DFT results

Crystal	Space group	Case	Functional	Remark	Result	expt.
Ga₂S₂Se	Imm2	+2.4% biaxial strain in (100), no Poisson relaxation	HSE06@PBE	-	calculated electronic band gap 1.30 eV	-
PdTiZn₂	Fm-3m	under uniaxial strain of +1.6% in the [110] direction	LAK	-	density of states N(E) averaged over approximately EF ± 0.2 eV 0.459 states/eV per atom; avg. Fermi velocity vF 3.217 10⁵ m/s	-
H₃InMn	R3m	-	HSEsol	-	calculated electronic band gap 0.00 eV	-
Ag2PbO2	C2/c	-2% uniaxial strain along [100]	DFT-PBE	-	volume per atom 18.6 A^3/atom	unstrained Ag2PbO2 (C2/c): volume = 17.34 Å³/atom (diffraction)
Ba3TaTi2O9	P4/mmm	-	DFT-PBE	doubtful	spin polarization around the Fermi energy 17.59 %	-
Hf₂N₄RuZr	Pmmm	+1.6% biaxial strain in (001), no Poisson relaxation	DFT-r2SCAN	-	average distance from each atom to its closest neighbor 2.235 angstrom; shortest center-to-vertex distance in the Zr coordination polyhedron 2.264 angstrom; maximum first-shell bond length around zirconium 2.304 angstrom	-
La₄O₉Y₂	C2/m	ε_biax = -1.5% in the (001) plane	DFT-r2SCAN	-	lattice constant a 13.52 angstrom; b-axis lattice constant 3.790 angstrom; lattice parameter c 9.003 angstrom; crystallographic density Dx 6.452 g/cm³; average distance from each atom to its closest neighbor 2.323 angstrom; shortest center-to-vertex distance in the La coordination polyhedron 2.331 angstrom	-
As₃Ga₇P₄	R3	ε_biax = -0.5% in the (0001) plane	DFT-PBEsol	-	energy difference ΔE with respect to the unstrained lattice 0.579 meV per atom; average in-plane stress (tensile positive) -0.899 GPa	-
S₄SnV	P3m1	spin polarization neglected	LDA (VWN)+U	doubtful: it includes the strain energy of another functional's geometry	energy relative to the ferromagnetically initialized configuration 351.0 meV per V atom	-
ordered PbMgS₁.₇₅Se₀.₂₅	Cm	-	DFT (LDA)	-	hole conductivity effective mass (directional harmonic mean) 0.331 m_0	-
BiCu₆Ga	Pmm2	-	PBE+D3	-	density of states N(E) averaged over approximately EF ± 0.2 eV 0.288 states/eV per atom	-
Ga₂Te₃	R-3m	-	DFT (LDA)	-	volume per atom 25.6 A^3/atom	-
MoSe₄Zr	-	atomically thin sheet	rev-vdW-DF2	-	calculated electronic band gap 0.00 eV	-
CuAu-ordered Ga2SbAs	P-4m2	+2.25% shear strain between [110] and [001]	DFT-PBE	-	energy difference ΔE with respect to the unstrained lattice 1.672 meV per atom; shear stress 0.899 GPa	-
rhombohedral boron subnitride B₁₃N₂	-	-	DFT-PBEsol	-	volume per atom 7.1 A^3/atom	volume = 7.00 Å³/atom (297 K, diffraction)
ordered SnPb₂Se₁.₅Te₁.₅	Cm	-	MACE-MPA-0 (machine-learned potential)	without LO-TO splitting	highest optical phonon frequency at Γ 123 cm-1	-
Li₁₂MoN₈Re	P-4m2	-	DFT-PBEsol	-	crystallographic density Dx 3.710 g/cm³; average distance from each atom to its closest neighbor 1.967 angstrom; lattice constant a 6.637 angstrom; lattice parameter c 4.851 angstrom; ⟨dNN⟩ (Re site, 4-fold coordination) 1.881 angstrom	-
ordered MgSn₀.₅Ge₀.₅O₃	R3	[0001]–[11-20] shear strain: +0.75%	DFT-PBE	-	energy difference ΔE with respect to the unstrained lattice 0.123 meV per atom; shear stress 0.503 GPa	-
CuPt-ordered Ga₀.₅Al₀.₅As	-	-	GFN1-xTB (tight binding)	-	volume per atom 22.8 A^3/atom	-
EuSe₂Sr	P4/mmm	-	DFT (LDA)	-	density of states N(E) averaged over approximately EF ± 0.2 eV 0.409 states/eV per atom; avg. Fermi velocity vF 1.277 10⁵ m/s; spin polarization around the Fermi energy 82.74 %; highest spin moment of any atom 6.781 μ_B	-
Cs₂I₆PbSn	Pmc2₁	-	DFT (LDA)	-	lattice constant a 4.654 angstrom; b-axis lattice constant 17.23 angstrom; lattice parameter c 10.16 angstrom; crystallographic density Dx 5.513 g/cm³; average distance from each atom to its closest neighbor 3.229 angstrom; shortest center-to-vertex distance in the Pb coordination polyhedron 3.051 angstrom	-
C₃Si₂Sn	I-4m2	ε_biax = -1.2% in the (001) plane	MACE-MPA-0+D3(BJ) (machine-learned potential)	-	volume per atom 11.8 A^3/atom	-
GeInPd₂	C222	under 7.5 GPa	DFT-PBEsol	-	density of states N(E) averaged over approximately EF ± 0.2 eV 0.460 states/eV per atom; avg. Fermi velocity vF 6.036 10⁵ m/s	-
B1 CdO	-	-	DFT (LDA)	-	volume per atom 12.6 A^3/atom	volume = 12.95 Å³/atom (diffraction)